PET-MAD-S 1.6+D3(BJ) (machine-learned potential) gives SnGeO4 (Cmmm) (+1.6% uniaxial strain along [100]) a volume of 10.7 Å³ per atom.
LDA predicts that ScGe2SbTe5 (P3m1) (remark: doubtful: it includes the strain energy of another functional's geometry) has a formation energy of -0.39 eV per atom.
optB88-vdW gives MnPS3 (C2/m) a largest spin moment on one atom of 4.234 μB. When it is measured, the ordered moment is 4.43 μB (monoclinic layered, antiferromagnetic, for Mn, neutron powder diffraction).
PBE predicts that Hf4Sr2PbBaO12 (#139) has a volume of 14.5 Å³ per atom.